Simulation summary

With DFT-PBEsol, we obtain for InAl5P4Bi2 [P3m1] a mean atomic volume of 24.3 Å³ per atom.
Calculations on barium calcium bromide (BaCa₂Br₆) [P3̄1m] (+2.4% uniaxial strain parallel to [0001]) with DFT (LDA) yield a mean atomic volume of 34.1 Å³ per atom.
With DFT-HSE06, we obtain for TlZnRhI6 [P312] (remark: without LO-TO splitting) a highest optical phonon frequency at Γ of 209 cm⁻¹.
Calculations on Al4NP2As [Amm2] with PET-OMAD-S (machine-learned potential) yield a formation energy per atom of -0.53 eV atom⁻¹.
Calculations on BaMgAsBr [P4/nmm] (+2% biaxial strain in the (110) plane, other dimensions held) with DFT-r2SCAN (remark: without LO-TO splitting) yield a highest optical phonon frequency at Γ of 261 cm⁻¹.
Calculations on tantalum vanadium germanide (TaVGe) [I4/mmm] with DFT-PBEsol yield a formation energy per atom of -0.41 eV atom⁻¹.
Calculations on CoPd5 [P-62m] (+2.25% biaxial strain in the (10-10) plane, other dimensions held) with DFT (LDA) yield a magnetization M of 0.64 Bohr magnetons per atom.
Calculations on Ta₂WSiC₄ [P3m1] ((0001) in-plane biaxial strain of +1.6%) with MACE-MPA-0 (machine-learned potential) yield a mean atomic volume of 13.0 Å³ per atom.
With DFT-HSE06, we obtain for BeZn₂STe₂ [P6₃mc] a calculated band-gap energy of 1.47 eV.
Calculations on Pt2Ag3 [Immm] with DFT-HSE06 yield a mean atomic volume of 16.4 Å³ per atom.
With MS-B86bl, we obtain for ordered Ta₁.₅Nb₀.₅Mo [P4/mmm] a mean atomic volume of 16.9 Å³ per atom.
Calculations on intermetallic Sc₃Rh₂Zn [P4/mmm] with DFT-r2SCAN (remark: without LO-TO splitting) yield a highest optical phonon frequency at Γ of 293 cm⁻¹.
Calculations on Ta₆Ge₂P [P6̄2m] with PET-OMat-S (machine-learned potential) (remark: without LO-TO splitting) yield a highest optical phonon frequency at Γ of 449 cm⁻¹.
Calculations on calcium magnesium telluride (CaMg₃Te₄) [Pm3̄m] with DFT-r2SCAN yield a mass per unit volume of 4.612 g cm⁻³, a mean nearest-neighbor separation of 3.039 Å, a unit cell dimension a of 6.077 Å, an average distance between Ca and its 6 nearest neighbours of 3.039 Å and an average distance between Mg and its 6 nearest neighbours of 3.039 Å.
Calculations on Zr₅SiN₈ [R3̄m] with PBE0 yield a G_VRH of 79.94 GPa, a Hill Young's modulus EH of 214.1 GPa, a largest normal-mode wavenumber at the simulation cell's Brillouin-zone center of 837.8 cm⁻¹, a Poisson's ratio (Hill) of 0.339, a polycrystalline longitudinal sound velocity of 7.650 km/s and a S-wave velocity of the polycrystalline material of 3.773 km/s.
Calculations on RbGaC₂O₆ [R3̄] with mBEEF yield a CBM effective mass of 1.01 m₀.
Calculations on rocksalt tin telluride with DFT-r2SCAN yield a mean atomic volume of 32.3 Å³ per atom. Experimentally, it has a volume of 31.11 Å³/atom (diffraction).
With GAM, we obtain for calcium rhodium silicide (CaRhSi) [P4/nmm] a formation energy per atom of -0.62 eV atom⁻¹.
Calculations on rubidium indium bismuth iodide (Rb₂InBiI₆) [R3̄] with DFT-PBEsol yield a formation energy per atom of -1.05 eV atom⁻¹.
With DFT (LDA), we obtain for In₂LuAlSe₅S [P1] (remark: doubtful: it includes the strain energy of another functional's geometry) a formation energy per atom of -0.90 eV atom⁻¹.
With DFT-PBEsol, we obtain for HfInSe2 [R-3m] a bulk modulus K of 37 GPa.
Calculations on ZrNb₂CN₂ [I4/mmm] with MACE-MPA-0 (machine-learned potential) yield a lowest zone-center optical phonon frequency (negative if imaginary) of 71.10 cm⁻¹.
Calculations on potassium barium molybdenum oxide (K₂BaMo₂O₈) [R3̄m] (+2% uniaxial strain parallel to [11̄00]) with MACE-MPA-0+D3(BJ) (machine-learned potential) yield a mean atomic volume of 17.9 Å³ per atom.
With DFT-r2SCAN, we obtain for Bi₂TlO₄F [C2/m] a CBM effective mass of 0.59 m₀.
Calculations on intermetallic ScLaPt₂Al₂ [P3̄m1] (at 8 GPa) with r2SCAN+SOC yield a density of states within about 0.2 eV of the Fermi energy of 0.550 states/eV per atom.
With DFT-r2SCAN, we obtain for scandium carbide (Sc₃C) [R3̄c] a mean atomic volume of 19.2 Å³ per atom.
With r2SCAN+rVV10, we obtain for intermetallic Ta₂MoRh [P4/mmm] a mean atomic volume of 16.1 Å³ per atom.
With PET-OMat-S (machine-learned potential), we obtain for lanthanum lutetium hydride (LaLuH₄) [P4/nmm] ((2,2) superlattice) a G_VRH of 40.71 GPa, a Hill Young's modulus EH of 102.8 GPa, a Poisson's ratio (Hill) of 0.262, a polycrystalline longitudinal sound velocity of 4.257 km/s, a S-wave velocity of the polycrystalline material of 2.416 km/s and a θD^el of 343.6 K.
Calculations on intermetallic SrMgAu₅ [I4̄m2] with DFT-r2SCAN yield a formation energy per atom of -0.58 eV atom⁻¹.
Calculations on Ag₂CdZrSe₂Te₂ [Fmm2] with PET-OMAD-S (machine-learned potential) yield a bulk modulus K of 47 GPa.
With DFT-HSE06, we obtain for NaMgAsO₄ [I4̄] (at 10 GPa) a calculated lowest direct band-gap energy E_dir of 6.459 eV.
Calculations on KLiZnS2 [I-4m2] with DFT-HSE06 yield a calculated band-gap energy of 3.63 eV.